Calculated properties

With r2SCAN+rVV10, we obtain for ordered InSe0.75S0.25 (P63mc, hexagonal) an E_form of -0.66 eV/atom.
Calculations on HgPb4 (R-3m, rhombohedral) with r²SCAN yield an E_form of 0.01 eV/atom.
Calculations on Na2NbO4Rb (I-42m, tetragonal) with r²SCAN yield an E_form of -2.40 eV/atom.
With r²SCAN, we obtain for KMnTe2 (I-4m2, tetragonal) an E_form of -0.74 eV/atom.
With r²SCAN, we obtain for Ir5Ge7 (I4mm) an E_form of -0.27 eV/atom.
With r²SCAN, we obtain for neodymium phosphate (NdPO4) (P6222, hexagonal) an E_form of -3.23 eV/atom. In the lab, NdPO4 (monazite, P21/c) shows a formation enthalpy of -1965 kJ/mol, or -3.394 eV/atom (powder, 298.15 K, high temperature drop solution calorimetry).
Calculations on ordered In0.5Al0.5O (Pna21, orthorhombic) with r2SCAN+rVV10 yield an E_form of -2.29 eV/atom.
With r²SCAN, we obtain for Nd3O6Sc (R-3, rhombohedral) an E_form of -3.68 eV/atom.